Formula & Space group & System & Method & Remark & Result & observed \\
\hline
sodium ruthenium oxide (Na$_2$RuO$_3$) & C2/m, No. 12 & - & DFT-PBEsol & - & avg. NN distance at the Ru site (6 neighbors) 2.023 Å & - \\
ordered In$_{0.25}$Ga$_{0.25}$Al$_{0.5}$N & I-4, No. 82 & at a pressure of 5 GPa & GW (G0W0 from PBE) & - & theoretical smallest valence-to-conduction band gap at the same k-point 3.481 eV & - \\
hexagonal Na$_3$Sb & P6$_3$/mmc, No. 194 & (0001) biaxial strain, ε = +1.6% & PET-OMAD-S (machine-learned potential) & - & ΔE vs. the undeformed cell 2.402 meV/atom; ⟨σ$_∥$⟩ (tension positive) 0.806 GPa & - \\
potassium lanthanum chromium oxide (KLaCrO$_3$) & C2, No. 5 & (001) biaxial strain, ε = +1.6% & DFT-HSE06 & - & theoretical energy band gap 2.35 eV & - \\
HfTi2IrSi4 & Pm & - & MACE-MPA-0 (machine-learned potential) & - & lowest zone-center optical phonon frequency (negative if imaginary) 44.76 1/cm & - \\
B2 AuZn & Pm-3m & - & DFT-PBE & - & density of states within about 0.2 eV of the Fermi energy 0.237 states/eV per atom; Fermi velocity averaged over the Fermi surface 14.59 10⁵ m/s & - \\
WC & P63mc & on the lattice of WN & DFT-PBEsol & doubtful & density of states within about 0.2 eV of the Fermi energy 0.229 states/eV per atom & - \\
Sr2BN2Cl & R-3m & - & DFT-PBE & doubtful & directionally averaged hole effective mass (harmonic mean) 3.663 m_e & - \\
ordered Sc$_{0.5}$In$_{0.5}$N & R-3m, No. 166 & (0001) biaxial strain, ε = -2% & DFT-PBE & doubtful & ΔE vs. the undeformed cell 13.62 meV/atom & - \\
BSb & P-6m2 & - & rev-vdW-DF2 & - & formation energy from the elements 0.88 eV per atom & - \\
sodium vanadium selenide (NaVSe$_2$) & R-3m, No. 166 & - & DFT-r2SCAN & - & magnetization M 0.50 Bohr magnetons per atom & - \\
tungsten phosphide (WP$_2$) & P6$_3$/mmc, No. 194 & - & PBEsol+SOC & - & atomic volume 16.3 Å3/atom & WP2 (Cmc21): volume = 14.64 Å³/atom (diffraction) \\
Ta2O5 & Pmm2 & +3% biaxial strain in the (100) plane & DFT-PBE & doubtful & directionally averaged hole effective mass (harmonic mean) 2.104 m_e & - \\
ordered Si$_{0.5}$Ge$_{0.25}$Sn$_{0.25}$ & Pmm2, No. 25 & (001) biaxial strain, ε = +1% & DFT-PBE & - & atomic volume 25.2 Å3/atom & - \\
tungsten molybdenum silicide (WMo$_2$Si$_6$) & C222, No. 21 & (010) biaxial strain, ε = +1.5% & DFT-PBEsol & - & atomic volume 13.6 Å3/atom & - \\
CaTiO3 & P4mm & - & GW (G0W0 from LDA) & - & theoretical smallest valence-to-conduction band gap at the same k-point 4.756 eV & CaTiO3 (orthorhombic perovskite, Pnma): smallest direct gap = 3.5 eV (Gamma-Gamma, approximate) \\
ordered NaTa$_{0.5}$Nb$_{0.5}$O$_3$ & P4/mmm, No. 123 & under uniaxial strain of -4.5% in the [100] direction & DFT-PBEsol & - & c-axis lattice parameter 7.944 Å; ρ 5.808 g/cm3; average nearest-neighbor distance ⟨d$_{NN}$⟩ 2.092 Å; minimum first-shell coordination distance d$_{min}$ of Nb 1.884 Å; maximum distance from Nb to its first-shell neighbors 1.986 Å; average lateral strain 0.659 % & - \\
corundum-type Mg4Ta2O9 & P-3c1 & +2.4% biaxial strain in the (11-20) plane & DFT-PBEsol & - & atomic volume 11.1 Å3/atom & unstrained Mg4Ta2O9 (P-3c1): volume = 10.82 Å³/atom (diffraction) \\
TaMoSeTe3 & - & sheet & DFT-r2SCAN & - & theoretical energy band gap 0.00 eV & - \\
L12 ScPt$_3$ & - & with the lattice vectors of TiPt$_3$ & DFT-PBE & - & average nearest-neighbor distance ⟨d$_{NN}$⟩ 2.791 Å; avg. NN distance at the Sc site (12 neighbors) 2.791 Å & - \\
Lu$_2$O$_2$Se & P-3m1, No. 164 & - & vdW-DF-cx & - & atomic volume 16.1 Å3/atom & - \\
Nb$_3$CN$_2$ & P-3m1, No. 164 & (0001) biaxial strain, ε = +2.4% & DFT-PBEsol & - & atomic volume 10.9 Å3/atom & - \\
BAl3As4 & Amm2 & - & DFT-PBEsol & - & theoretical energy band gap 0.40 eV & - \\
NaLuHf₂O₆ & No. 25 & - & DFT-PBEsol & doubtful & directionally averaged hole effective mass (harmonic mean) 1.605 m_e & - \\